| Compound | Space group | System | Method | Remark | Result | experiment |
|---|---|---|---|---|---|---|
| GeBi4Te7 | P-3m1 | +3% biaxial strain in the (0001) plane | rev-vdW-DF2 | - | strain perpendicular to the (0001) plane -3.275 % | - |
| α-Hf | - | - | DFT (PBEsol) | - | mass density 13.64 g cm⁻³; lattice constant a 3.166 Å; cell length c 5.005 Å | density = 13.28 g/cm³ (298 K, from structural data), a = 3.2, c = 5.08 Å (hcp) |
| Sn2OS | P-4m2 | - | DFT-LDA | - | E_form -0.6 eV/atom | - |
| SnZr3S8 | Imm2 | on the lattice of Mo3SnS8 | PBE+D3(BJ) | - | density of states N(E) averaged over approximately EF ± 0.4 eV 0.292 states/eV per atom | - |
| NiPS3 | C2/m | - | DFT (PBE) | - | theoretical electronic band gap 0.5 eV | band gap = 1.8 eV (monoclinic layered, single crystal, spectroscopic ellipsometry) |
| InScY2N4 | I-4m2 | - | PW91 | - | CBM effective mass 0.33 m0 | - |
| Al7Au3La | R-3c | - | MACE-MPA-0 (machine-learned potential) | - | G_VRH 53.27 GPa; Hill Young's modulus EH 137.4 GPa; stiffness matrix element C11 162.2 GPa; stiffness matrix element C12 81.45 GPa; stiffness matrix element C13 67.73 GPa; stiffness matrix element C33 229.7 GPa | - |
| ZrHf3O8 | P-42m | -1% uniaxial strain along [001] | DFT (PBEsol) | - | wavenumber of the lowest-lying optical phonon at the Brillouin zone centre (negative if imaginary) 89.94 1/cm; relative permittivity εr (electronic contribution, averaged over directions) 5.307; polarization-averaged long-wavelength refractive index 2.304; optical anisotropy Δn (ne − no) -0.118 | - |
| Nb2S5 | I4/mmm | at 4 GPa | DFT (PBEsol) | - | density of states N(E) averaged over approximately EF ± 0.2 eV 0.404 states/eV per atom | - |
| chalcopyrite AgGaS2 | I-42d | +2% biaxial strain in the (001) plane | DFT (PBE) | - | energy difference ΔE with respect to the unstrained lattice 3.115 meV atom⁻¹; average of the two in-plane principal stresses (tension taken as positive) 1.146 GPa | - |
| BSb | - | sheet | HSE06@PBE | - | theoretical electronic band gap 0.6 eV | - |
| ZrSiC2 | P3m1 | P3m1 order with 12% unlike pairs | HSE06@PBE | - | theoretical electronic band gap 1.4 eV | - |
| CdAuGe8 | Cmmm | - | DFT (PBEsol) | - | mean atomic volume 21 Å³/atom | - |
| PbMgO3 | R3c | - | r²SCAN+rVV10 | - | wavenumber of the lowest-lying optical phonon at the Brillouin zone centre (negative if imaginary) 134.1 1/cm | - |
| CuAu-I ordered GaInAs2 | P-4m2 | - | PW91 | without LO-TO splitting | highest phonon wavenumber at q = 0 (without LO–TO splitting) 231 1/cm | - |
| zinc-blende SiGe | - | - | r2SCAN meta-GGA | - | mean atomic volume 21 Å³/atom | - |
| Tl4Ga4SSe7 | P3m1 | - | PET-OMat-S (machine-learned potential) | doubtful: it includes the strain energy of another functional's geometry | E_form -0.3 eV/atom | - |
| Cd4SSe3 | Cm | - | DFT (PBEsol) | - | E_form -0.6 eV/atom | - |
| Ge9Si | R3m | - | DFT (PBE) | - | stiffness matrix element C44 41.72 GPa; Poisson's ratio νH in the Hill approximation 0.199; empirical-model Hv 6.793 GPa; aggregate compressional wave velocity VP 5.010 km s⁻¹; vt (polycrystal) 3.071 km s⁻¹; elastic Debye temperature θD 351.2 K | - |
| ZnBeSe2 | I-42d | - | DFT (PBE) | - | CBM effective mass 0.17 m0 | - |
| SnSSe | Cm | -1% uniaxial strain along [010] | PBE+D3(BJ) | - | CBM effective mass 0.34 m0 | - |
| AlRbBr4 | P21/c | - | DFT (PBEsol) | without LO-TO splitting | highest phonon wavenumber at q = 0 (without LO–TO splitting) 365 1/cm | - |
| AlN | - | sheet, +1.6% biaxial strain in its plane | DFT (PBE) | - | wavenumber of the lowest-lying optical phonon at the Brillouin zone centre (negative if imaginary) 418.3 1/cm | - |
| SnGe2Se3 | P-3m1 | +1% biaxial strain in the (0001) plane | AM05 | - | energy difference ΔE with respect to the unstrained lattice 1.371 meV atom⁻¹; average of the two in-plane principal stresses (tension taken as positive) 0.965 GPa | - |